DFT results

## lithium formate monohydrate (LiCH₃O₃)
PBE+D3 results
remark: doubtful: it includes the strain energy of another functional's geometry
formation energy: -1.29 eV per atom

## trigonal Sc₄YBN₆ (P3m1, No. 156)
r2SCAN results
formation energy: -1.47 eV per atom

## hexagonal Ru₂Pt (P6₃/mmc, No. 194)
SevenNet-l3i5 (machine-learned potential) results
formation energy: 0.06 eV per atom

## double perovskite Rb₂AgSbBr₆
PBEsol results
formation energy: -1.17 eV per atom

## cubic SrHfO3 (Pm-3m)
PBEsol results
formation energy: -3.47 eV per atom
measured: SrHfO3 (Pnma): formation enthalpy = -1784 kJ/mol (298 K, Kubaschewski's thermochemical tables)

## monoclinic Hf₂SiN₄ (Cc, No. 9)
MACE-MPA-0 (machine-learned potential) results
formation energy: -1.37 eV per atom

## trigonal CdSnMoO₆ (P312, No. 149)
vdW-DF-C09 results
formation energy: -1.83 eV per atom

## trigonal AgMnInF₆ (P321, No. 150)
PBE+U results
formation energy: -2.51 eV per atom

## orthorhombic ScGaAlN₃ (Imm2, No. 44)
PET-MAD-S 1.6 (machine-learned potential) results
formation energy: -1.24 eV per atom

## tetragonal Mg₂PdZn (P4/mmm, No. 123)
revTPSS results
formation energy: -0.38 eV per atom

## hexagonal ReSSe (P-6m2, No. 187)
rVV10 results
formation energy: -0.18 eV per atom

## tetragonal Fe₃Co₃Mg₂C₂ (P4mm, No. 99)
PBEsol results
formation energy: -0.07 eV per atom

## Rb2CO3 (P63/mcm)
r2SCAN results
formation energy: -1.84 eV per atom
measured: Rb2CO3 (P21/c): formation enthalpy = -1136 kJ/mol, or -1.9623 eV/atom (298 K)

## monoclinic TiSSe (P2/m, No. 10)
optB88-vdW results
formation energy: -1.48 eV per atom

## manganese aluminum boride MAB phase (Cmmm, No. 65)
PBE results
formation energy: -0.46 eV per atom

## Hf2Ta (P-3m1)
LDA results
remark: doubtful: it includes the strain energy of another functional's geometry
formation energy: 0.23 eV per atom

## monoclinic RhAgCu₄ (Cm, No. 8)
PBEsol results
formation energy: 0.13 eV per atom

## orthorhombic NbSi₂O₆ (C222, No. 21)
PBE results
formation energy: -2.56 eV per atom

## Co2BiNO6 (Cmcm)
PBE+U results
formation energy: -1.00 eV per atom

## orthorhombic IrNiSi₂ (Pmn2₁, No. 31)
PET-OMat-S (machine-learned potential) results
formation energy: -0.60 eV per atom

## tetragonal PtCo₂Ni (P4/mmm, No. 123)
SCAN results
remark: doubtful: it includes the strain energy of another functional's geometry
formation energy: -0.18 eV per atom

## rhombohedral HgGaTe₂ (R-3m, No. 166)
revPBE+D3 results
remark: doubtful: it includes the strain energy of another functional's geometry
formation energy: -0.19 eV per atom

## trigonal In₄Te₂SeS (P3m1, No. 156)
PBE+D3(BJ) results
formation energy: -0.38 eV per atom

## monoclinic ZrTi₂NiSi₄ (Pm, No. 6)
revPBE results
formation energy: -0.53 eV per atom

## hexagonal AlB₃N₄ (P-6m2, No. 187)
MACE-MPA-0 (machine-learned potential) results
remark: doubtful: it includes the strain energy of another functional's geometry
formation energy: -0.65 eV per atom

## Ti2VMoSi4 (Pmm2)
PET-OMAD-S (machine-learned potential) results
remark: doubtful: it relaxed to a cell whose proportions differ from the given one's by over 8%
formation energy: -0.47 eV per atom

## rhombohedral Ir₃NiSi₈ (R-3m, No. 166)
PBE results
formation energy: -0.44 eV per atom

## tetragonal GeP₂Te₄ (I-4m2, No. 119)
PET-OMat-S (machine-learned potential) results
formation energy: 0.17 eV per atom

## Ti4GeSi7 (C2)
PET-OMat-S (machine-learned potential) results
formation energy: -0.53 eV per atom

## WTiS3Se (P3m1)
PBEsol results
remark: doubtful: it includes the strain energy of another functional's geometry
formation energy: -0.92 eV per atom

## hexagonal FeVN₂Cl₂ (P-6m2, No. 187)
rev-vdW-DF2 results
formation energy: -0.47 eV per atom

## antifluorite magnesium germanide (Fm-3m, No. 225)
PBEsol results
formation energy: -0.29 eV per atom
measured: formation enthalpy = -115 kJ/mol, or -0.398 eV/atom